DFT results

Q: What does r²SCAN give for Rb2PtAs2 (Cmcm)?
A: The formation energy per atom is -0.6 eV per atom.

Q: What does r²SCAN give for rhombohedral SrPbTi2O6 (R3, No. 146)?
A: The mean atomic volume is 12 A^3/atom.

Task: estimate the PBEsol result for GaN: GaN with 4 H added, structure 38a691.
Answer: energy relative to the starting structure -4.26 eV

Task: estimate the HSE06 result for triclinic ZnNiSb2F16 (P-1, No. 2).
Answer: calculated energy gap 3.1 eV

Task: estimate the r²SCAN result for TaMnSb (F-43m).
Answer: ρ 10.79 g cm⁻³, energy above the convex hull of competing phases 156 meV/atom, E_coh per atom 4.62 eV per atom and electronic DOS g(EF) 0.31 per eV per atom

Q: What does HSE06 give for tetragonal ThRuTe (P4/nmm, No. 129)?
A: The calculated energy gap is 0.0 eV.

Task: estimate the r²SCAN result for tetragonal BaMgPF (P4/nmm, No. 129).
Answer: formation energy per atom -2.3 eV per atom

Task: estimate the r2SCAN+U, at the ground state's structure result for tetragonal rubidium tetrafluoroborate (P42/nmc, No. 137).
Answer: estimated energy gap from the Eu²⁺ 5d level to the bottom of the conduction band 1.48 eV

Q: What does GGA-PBE give for F–Si(O)–S–Si–H dimers at +1% strain?
A: The strain and steric energy is 0.72 eV per dimer and the ionization energy is 5.78 eV.

Q: What does r²SCAN give for LiCu3Ge2O6 (C2/m)?
A: The formation energy per atom is -1.4 eV per atom.

Task: estimate the r²SCAN result for cubic potassium trichloride (Pa-3, No. 205).
Answer: electronic part of the relative permittivity at the r²SCAN level 2.96

Task: estimate the r²SCAN result for cubic PdAsSe (P213, No. 198).
Answer: formation energy per atom -0.4 eV per atom

Task: estimate the GW (G₀W₀@r2SCAN) result for cubic stannous tungstate (start: r²SCAN).
Answer: calculated energy gap 5.7 eV
Measurements on it find a band gap of 2.6 eV (β, cubic).

Q: What does r2SCAN+rVV10 give for B1 lead(II) telluride?
A: The mean atomic volume is 34 A^3/atom.
When PbTe (Fm-3m) is measured, the volume is 33.90 Å³/atom (diffraction).

Task: estimate the r²SCAN result for cubic Ca2PdPt (Fm-3m, No. 225).
Answer: formation energy per atom -0.8 eV per atom

Q: What does r²SCAN give for rhombohedral CaMo6S8 (R-3, No. 148)?
A: The calculated energy gap is 0.0 eV.
Experiment gives it a band gap of 0 eV (Chevrel phase, a metal, no gap).

Task: estimate the GGA-PBE result for the (001) surface of LuSi (Pnma).
Answer: γ_surf 1.4 J m-2

Q: What does r²SCAN give for cubic RuSi53 (F-43m, No. 216)?
A: The formation energy per atom is 0.0 eV per atom.

Q: What does r2SCAN+rVV10 give for ilmenite-type sodium bismuthate(V)?
A: The calculated energy gap is 1.7 eV.
Measurements on NaBiO3 (R-3) find a band gap of 2.6 eV.

Q: What does r²SCAN give for cubic Fe2BeSi (Fm-3m, No. 225) (no spin)?
A: The formation energy per atom is -0.1 eV per atom.

Q: What does learned potential, on a structure that it relaxed and DFT didn't give for the (111) surface of MgCuSn (F-43m)?
A: The hydrogen adatom adsorption energy Ead predicted by an ML potential on its own relaxed structure is -0.31 eV.

Q: What does GGA-PBEsol give for La3Rh4Ge4 (I4/mmm)?
A: The mean atomic volume is 20 A^3/atom.

Task: estimate the r²SCAN result for SiO2: α-quartz with 1 B added, and 1 O and 1 Si removed, in charge state −1, structure 7a5c55.
Answer: energy relative to the starting structure -4.59 eV

Q: What does LDA give for trigonal Cs3BaH5 (P-3m1, No. 164)?
A: The net spin moment is 0.0 Bohr magnetons per atom.